Calculated properties

formula  space group  case  functional  remark  result  measured
tetradymite-type Sb2SeTe2  R-3m  -  PET-OMAD-S+D3(BJ) (machine-learned potential)  -  V/N 28.0 Å^3/atom  volume = 30.32 Å³/atom (302 K, diffraction)
rocksalt HfN  Fm-3m  -  DFT-PBE  -  density of states N(E) averaged over approximately EF ± 0.2 eV 0.307 states/eV per atom; Fermi-surface average of vF 10.73 10⁵ m/s; polycrystalline shear modulus in the Voigt-Reuss-Hill approximation 162.2 GPa; VRH Young's modulus 405.5 GPa; elastic stiffness c11 584.3 GPa; elastic stiffness c12 113.3 GPa  shear modulus = 202 GPa (cubic), Young's modulus = 530 GPa (fcc), C11 = 679 GPa (295 K, neutron scattering), C12 = 119 GPa (rock salt)
Sc2AlN3 (scandium aluminum nitride)  P-3m1  -  LDA (VWN)  -  calculated lowest direct bandgap 1.725 eV  -
Sc2Ge2Te5  P-3m1  -  rev-vdW-DF2  -  effective mass of electrons 0.50 mₑ  -
Ba2ZrPbO6 (barium zirconium lead oxide)  P4/mmm  +2.4% biaxial strain in the (001) plane, other dimensions held  DFT-PBEsol  -  ⟨dNN⟩ 2.300 Å; minimum first-shell distance around Pb 2.157 Å; longest Pb–X distance (X = first-shell neighbor) 2.167 Å  -
Ba2Zr2Pd3O8 (barium zirconium palladium oxide)  I4/mmm  -  DFT-PBE  doubtful  density of states N(E) averaged over approximately EF ± 0.4 eV 0.526 states/eV per atom  -
intermetallic Fe2Co2PtNi  Amm2  -1% biaxial strain in the (001) plane  EAM (force field)  -  strain energy 1.131 meV/atom; average in-plane stress (tensile positive) -1.541 GPa  -
TiTaC2 (titanium tantalum carbide)  P4/mmm  -  DFT-r2SCAN  -  V/N 10.7 Å^3/atom  -
spinel Co3O4  -  -  DFT-PBEsol  -  maximum local spin moment 2.177 μB  ordered moment = 3.02 μB (normal spinel, for Co)
ordered In0.5Ga0.5N  R3m  -  GW (G₀W₀@PBE)  -  calculated lowest direct bandgap 0.805 eV  In0.5Ga0.5N (alloy, wurtzite, P63mc): band gap = 1.75 eV (film, 295 K, optical absorption)
CoNbSi2 (cobalt niobium silicide)  Pmmm  -  optB86b-vdW  -  calculated E_gap 0.00 eV  -
Cd3Zn3SeTe5  Cm  -  PET-OMat-S (machine-learned potential)  -  bulk modulus 39 GPa  -
WMo2S6  -  sheet, +3.6% biaxial strain in its plane  PET-OMAD-S (machine-learned potential)  -  strain energy 36.96 meV/atom; average in-plane stress σ2D (+ tensile, − compressive) 5.393 N/m  -
intermetallic Pt2Al3  P-3m1  -  PET-OMAD-S (machine-learned potential)  -  V/N 15.9 Å^3/atom  -
Nb3Co3Ge2Si  P-62m  -  DFT-PBEsol  -  electronic density of states at the Fermi level N(EF) 0.713 states/eV per atom; spin polarization near the Fermi level 6.29 %  -
Y3Sc2InN6  P3m1  -  DFT (LDA)  -  hole conductivity effective mass (directional harmonic mean) 0.422 mₑ  -